{"formula": "Heusler TiFe2Si", "xc": "PET-OMat-S (machine-learned potential)", "cell volume per atom [Å3/atom]": 11}
{"formula": "orthorhombic Ta2FeCo2", "sg": "Immm", "xc": "PBEsol+DMFT", "largest screened d-shell local moment in the paramagnetic phase [Bohr magnetons]": 1.045, "largest instantaneous d-electron local moment [Bohr magnetons]": 2.012, "quasiparticle mass enhancement": 1.827}
{"formula": "monoclinic BiO2 (bismuth dioxide)", "sg": "C2/c", "case": "+1% (001) biaxial strain", "lab value": "unstrained BiO2 (monoclinic, C2/c): optical gap = 2.0 eV (powder, UV-Vis diffuse reflectance)", "xc": "DFT (PBEsol)", "calculated band gap E_g [eV]": 1.0}
{"formula": "ReSnS2Se2", "sg": "P-3m1", "xc": "mBEEF", "DOS within ~0.2 eV of E_F [states/eV per atom]": 0.524, "spin polarization near the Fermi level [%]": 38.34, "maximum site-projected spin moment [Bohr magnetons]": 1.587}
{"formula": "monoclinic Bi2GaS4I", "sg": "C2/m", "xc": "HSE06 hybrid DFT", "calculated minimum direct band gap [eV]": 2.165}
{"formula": "tetragonal CdZrN2", "sg": "I4_1/amd", "xc": "DFT (PBEsol)", "remark": "doubtful: two programs disagree under PBEsol", "C11 [GPa]": 335.5, "Voigt-Reuss-Hill Poisson ratio ν_VRH": 0.300, "longitudinal sound speed in the polycrystalline material [km/s]": 6.254}
{"formula": "orthorhombic Mg2TiO4 (magnesium orthotitanate)", "sg": "Imma", "case": "pressurized to 4 GPa", "xc": "r2SCAN meta-GGA", "cell volume per atom [Å3/atom]": 10}
{"formula": "hexagonal Mg6MnAs2", "sg": "P-62m", "case": "-0.75% strain applied along the [0001] axis", "xc": "PBEsol+SOC", "DOS within ~0.2 eV of E_F [states/eV per atom]": 0.617, "maximum site-projected spin moment [Bohr magnetons]": 3.398, "maximum on-site orbital magnetic moment (absolute value) [Bohr magnetons]": 0.031}
{"formula": "orthorhombic Li3CoC4", "sg": "Immm", "xc": "r2SCAN meta-GGA", "enthalpy of formation [eV/atom]": 0.1}
{"formula": "Au2ZnGa3", "sg": "Pn-3m", "xc": "HSE12s", "remark": "doubtful", "DOS within ~0.4 eV of E_F [states/eV per atom]": 0.310}
{"formula": "VCo3", "sg": "P63/mmc", "case": "-1% biaxial strain in the (10-10) plane", "lab value": "unstrained VCo3 (P6/mmm): volume = 11.21 Å³/atom (diffraction)", "xc": "HSE06 hybrid DFT", "cell volume per atom [Å3/atom]": 10}
{"formula": "orthorhombic Cs2RbMg12As9", "sg": "Cmmm", "xc": "PET-MAD-S 1.6 (machine-learned potential)", "cell volume per atom [Å3/atom]": 27}
{"formula": "rhombohedral AgCN (silver cyanide)", "sg": "R3m", "xc": "vdW-DF-C09", "hole effective mass (harmonic mean over directions) [m_e]": 1.277, "isotropic shear modulus μ (Hill approximation) [GPa]": 16.13, "aggregate Young's modulus Y (VRH) [GPa]": 43.54, "C11 [GPa]": 30.43, "C12 [GPa]": 14.80}
{"formula": "In4Ga2AlP7", "sg": "R3m", "case": "+1% uniaxial strain along [1-100]", "xc": "r2SCAN meta-GGA", "electron effective mass [m_e]": 0.13}
{"formula": "trigonal Hf2WSe3Te3", "sg": "P3m1", "xc": "HSE03", "calculated band gap E_g [eV]": 0.0}
{"formula": "hexagonal NbRuCo", "sg": "P6_3/mmc", "xc": "PBEsol+DMFT", "largest screened d-shell local moment in the paramagnetic phase [Bohr magnetons]": 0.153, "largest instantaneous d-electron local moment [Bohr magnetons]": 1.723, "quasiparticle mass enhancement": 1.246}
{"formula": "Sr2LuInTe4", "sg": "Imma", "case": "C2/m order with 46% unlike pairs", "xc": "DFT (PBEsol)", "energy relative to the P2/m ordering with 46% unlike pairs [meV/atom]": 4.543}
{"formula": "Li2CrCl4", "sg": "C2/m", "xc": "DFT (PBEsol)", "magnetic moment per atom [μ_B/atom]": 0.0}
{"formula": "hexagonal YFe3Ni2", "sg": "P6/mmm", "xc": "DFT (PBEsol)", "magnetic moment per atom [μ_B/atom]": 1.2}
{"formula": "orthorhombic Ga2TaSbO8", "sg": "Cmmm", "case": "pressurized to 6 GPa", "xc": "HSE06 hybrid DFT", "calculated band gap E_g [eV]": 3.5}
{"formula": "hexagonal ordered YTe0.5S0.5", "sg": "P6_3/mmc", "xc": "PET-MAD-S 1.6 (machine-learned potential)", "remark": "without LO-TO splitting", "highest-frequency Γ mode without LO–TO splitting [cm-1]": 303}
{"formula": "monoclinic Nb3VPt4Si4", "sg": "Pm", "xc": "PET-OMat-S (machine-learned potential)", "min. optical phonon freq. at Γ (imag. as negative) [cm-1]": 82.83}
{"formula": "monoclinic Cu2VTe3Se", "sg": "Cm", "xc": "rev-vdW-DF2", "cell volume per atom [Å3/atom]": 26}
{"formula": "monoclinic Cr2TaMoC4", "sg": "P2/m", "xc": "DFT (PBEsol)", "remark": "without LO-TO splitting", "highest-frequency Γ mode without LO–TO splitting [cm-1]": 716}